DFT results

Q: What does r2SCAN meta-GGA give for K3Ta2TcO8F in Cmmm?
A: The shear modulus G is 118 GPa and the elastic modulus is 293 GPa.

Task: estimate the derived from the RPA on formation and cohesion (on r²SCAN's orbitals) result for copper disulfide in P2/m.
Answer: RPA-calculated energy of formation per atom of sulfur -0.19 eV

Q: What does r2SCAN meta-GGA give for Co4Ni3B3 in P6_3mc (remark: the magnetic order is undecided)?
A: The maximum atomic magnetic moment μ_max is 1.36 Bohr magnetons, the μ_0M_s is 0.00 T, the modulus of the electron spin polarization P(E_F) is 0.00 % and the energy of the lowest non-ferromagnetic order relative to the ferromagnetic state is -1 meV per magnetic atom.

Task: estimate the r2SCAN meta-GGA result for Gd2MoO5 in P2/m.
Answer: V/N 14 Å³/atom

As measured, Li3Fe2(PO4)3 (R-3) has a volume of 11.19 Å³/atom (diffraction).
Q: What does r²SCAN+U give for lithium iron(III) phosphate in P2_1/c?
A: The V/N is 11 Å³/atom.

Q: What does r²SCAN+U give for Cu2NiWO5 in P-1?
A: The ρ is 6.23 g/cm³ and the signed distance to the hull of all other phases (positive above) is 168 meV/atom.

Q: What does HSE06 hybrid DFT give for Ba2MgIrO6 in R-3m?
A: The formation enthalpy is -2.1 eV atom⁻¹.

Task: estimate the r²SCAN+U result for LaNiInRuO6 in P2/c.
Answer: calculated energy gap 0.5 eV

Task: estimate the G₀W₀@r²SCAN, before the exciton result for Cs2Mg3Te4 in Ibam.
Answer: calculated fundamental gap from G0W0 without electron–hole interaction 4.28 eV

Task: estimate the r2SCAN meta-GGA result for Y4BiO4I in Cmmm.
Answer: r2SCAN-calculated ε_inf 7.36

Task: estimate the r2SCAN meta-GGA result for BaGe2O4 in R-3.
Answer: ρ 4.29 g/cm³, signed distance to the hull of all other phases (positive above) 141 meV/atom and cohesive energy per atom 5.07 eV atom⁻¹

Task: estimate the r2SCAN meta-GGA result for Ti2MnFeRuCu in P4/nmm (remark: the magnetic order is undecided).
Answer: maximum atomic magnetic moment μ_max 3.76 Bohr magnetons, μ_0M_s 0.27 T, modulus of the electron spin polarization P(E_F) 14 % and energy of the lowest non-ferromagnetic order relative to the ferromagnetic state -93 meV per magnetic atom

Q: What does r²SCAN+rVV10 give for Ag2ZnCoS3 in C2?
A: The V/N is 20 Å³/atom.

Measurements on Fe3O4 (Fd-3m) find a shear modulus of 55.5 GPa (ultrasonic interferometry in a multi-anvil press). Measurements on Fe3O4 (cubic, Fd-3m) find a Young's modulus of 230 GPa (polycrystal, 293 K, isotropic average from single-crystal data).
Q: What does r²SCAN+U give for Fe3O4 in P21/m?
A: The shear modulus G is 61 GPa and the elastic modulus is 163 GPa.

Task: estimate the r²SCAN+DMFT at 600 K result for NaNi4O8 in C2/m.
Answer: percentage of magnetic-ion-derived states at the poorer edge of the DMFT gap E_g, reported as 0 if E_g is zero or set by a wide band 12 %

Q: What does r2SCAN meta-GGA give for palladium tetrafluoride (010) in Fdd2?
A: The ionization potential is 10.2 eV.

Task: estimate the r2SCAN meta-GGA result for Ti2NbMn4Al in P4/mmm.
Answer: compression modulus 43 GPa

Task: estimate the r2SCAN meta-GGA result for Ba3YInSb4 in P-43n.
Answer: magnetic moment per atom 0.0 Bohr magnetons per atom

Q: What does r2SCAN meta-GGA give for chalcopyrite BeSiAs2 in I-42d?
A: The magnetic moment per atom is 0.0 Bohr magnetons per atom.

Task: estimate the r2SCAN meta-GGA result for Ti5C2S in Pmmn (remark: the magnetic order is undecided).
Answer: magnetic moment per atom 0.0 Bohr magnetons per atom

Q: What does DFT (PBEsol) give for ScHf2Ni9 (10-11) in R-3m (no spin)?
A: The surface formation energy is 2.6 J/m².

Q: What does r²SCAN+U give for Al2RuVO6 in C2?
A: The calculated energy gap is 0.0 eV.

In the lab, Co0.5Ni0.5 (alloy, Fm-3m) shows a saturation moment per atom of 1.14 μB. In the lab, CoNi (Fm-3m) shows an ordered moment of 1.8 μB (for Co, neutron diffraction).
Q: What does r2SCAN meta-GGA give for CoNi in Fd-3m?
A: The maximum atomic magnetic moment μ_max is 1.95 Bohr magnetons, the μ_0M_s is 1.39 T, the modulus of the electron spin polarization P(E_F) is 74 % and the energy of the lowest non-ferromagnetic order relative to the ferromagnetic state is 99 meV per magnetic atom.

Q: What does r2SCAN meta-GGA give for strontianite (SrCO3) in Pnma?
A: The magnetic moment per atom is 0.0 Bohr magnetons per atom.